DFT results

Compound & Space group & System & Functional & Remark & Cell volume per atom [Å³ per atom] & experiment \\
\hline
chalcopyrite cadmium germanium diarsenide & - & under 2 GPa & SCAN+rVV10 & - & 24.2 & - \\
wurtzite zinc monosulfide & - & - & LDA & - & 18.5 & volume 19.81 Å³/atom (diffraction) \\
InMo$_3$O$_9$ & P6mm, hexagonal & - & PBEsol & - & 14.1 & - \\
In$_2$O$_2$ClBr & Pmm2, orthorhombic & - & MACE-MPA-0+D3(BJ) (machine-learned potential) & - & 20.8 & - \\
ReHf$_2$S$_3$Se$_3$ & Cm, monoclinic & -0.5% isotropic strain within the (001) plane & HSE06+D3(BJ) & - & 20.2 & - \\
Ni2In-type strontium difluoride & P6$_3$/mmc, hexagonal & - & PET-OMat-S (machine-learned potential) & - & 14.8 & SrF2 (Fm-3m): volume 15.54 Å³/atom (diffraction) \\
Cs$_4$Cu$_2$PBi & Amm2, orthorhombic & - & r2SCAN & - & 37.6 & - \\
C$_6$H$_7$N$_3$O$_3$ & P2$_1$/c, monoclinic & - & PET-OMat-S+D3(BJ) (machine-learned potential) & - & 9.3 & volume 9.12 Å³/atom (100 K, diffraction) \\
KYHfTiO6 & F-43m & at 2 GPa & MS1 & - & 12.5 & - \\
Ta$_3$Hf$_2$N$_4$ & P$\bar{3}$m1, trigonal & - & r2SCAN & - & 11.9 & - \\
Hf$_2$Au$_4$Se$_5$S & Pm, monoclinic & - & PBEsol & - & 23.9 & - \\
Ir$_2$Pd$_3$RuSi$_3$ & Ima2, orthorhombic & - & r2SCAN & - & 14.1 & - \\
In3Ga2As3Sb2 & Imm2 & - & TM & - & 28.1 & - \\
SnHgSr$_2$ & Fm$\bar{3}$m, cubic & - & PBEsol & - & 31.3 & - \\
NaLaIn2I6 & R3 & -4.5% uniaxial strain along [0001] & HSE06 & - & 45.5 & - \\
spinel Ti$_2$ZnO$_4$ & - & +2% isotropic strain within the (111) plane & PBEsol & - & 10.8 & - \\
CuYO$_3$ & R$\bar{3}$c, rhombohedral & +1.6% isotropic strain within the (0001) plane & WC & - & 10.7 & - \\
Hf$_2$C & P$\bar{3}$m1, trigonal & - & HSEsol & - & 16.2 & - \\
RuNi5Cu2 & P-6m2 & - & r2SCAN & - & 11.4 & - \\
Mn$_2$CoMgB & P4/mmm, tetragonal & - & PET-OMat-S (machine-learned potential) & - & 12.6 & - \\
ZrV2C2 & R-3m & - & r2SCAN & - & 11.8 & - \\
Co$_8$Ir & I4/mmm, tetragonal & under 8 GPa & PET-OMat-S (machine-learned potential) & - & 10.3 & - \\
Ga$_4$Ti$_2$Hf & Immm, orthorhombic & under 8 GPa & HSE06 & - & 15.5 & - \\
Mg$_2$Ge$_2$Se$_3$Te$_3$ & Cm, monoclinic & -1% isotropic strain within the (001) plane & rev-vdW-DF2 & - & 26.6 & - \\
Mg$_2$Cd$_3$SSe$_4$ & R3m, rhombohedral & - & MACE-MPA-0 (machine-learned potential) & - & 28.2 & - \\
rock-salt TaC & Fm-3m & +1.6% biaxial strain in the (001) plane & r2SCAN & - & 11.5 & unstrained TaC (Fm-3m): volume 11.04 Å³/atom (diffraction) \\
AuTi$_2$Zr$_2$ & Cmmm, orthorhombic & - & EAM (force field) & doubtful: it relaxed to a cell whose proportions differ from the given one's by over 8% & 20.1 & - \\
RhNb & Pmma, orthorhombic & - & PBEsol & - & 15.3 & RhNb (P4/mmm): volume 15.38 Å³/atom (diffraction) \\
C$_6$H$_{10}$O$_3$ & P3$_2$, trigonal & under 4 GPa & HSE06+D3(BJ) & - & 7.1 & C6H10O3 (P32) at ambient pressure: volume 8.81 Å³/atom (180 K, diffraction) \\
MoCa$_2$O$_5$ & I4mm, tetragonal & - & r2SCAN & - & 17.3 & - \\
Al$_3$PAs$_2$ & Immm, orthorhombic & - & MACE-MPA-0 (machine-learned potential) & - & 17.6 & - \\
SnAgAu$_4$ & Cmmm, orthorhombic & - & PBEsol & - & 18.0 & - \\